DFT results

ordered In0.5Al0.5P (P-4m2), +1% axial strain along [001] at fixed cross-section by PBEsol+D3(BJ) → calculated energy band gap 1.46 eV; vs expt.: In0.5Al0.5P (zincblende random alloy, F-43m): smallest direct gap = 2.6 eV (film, low-temperature optical absorption)
CdHgS8Zn6 (P3m1), +6.75% shear deformation between [11-20] and [1-100] by PBEsol → calculated energy band gap 0.70 eV
diamond (C), at 6 gigapascals by PBE0 → calculated energy band gap 6.54 eV; vs expt.: C (diamond, Fd-3m) at ambient pressure: band gap = 5.4 eV (0 K)
Ga5P3As2 (R3m) by GW (G₀W₀@PBE) → calculated energy band gap 1.68 eV; vs expt.: GaAs0.4P0.6 (alloy, F-43m): band gap = 2.1 eV (300 K)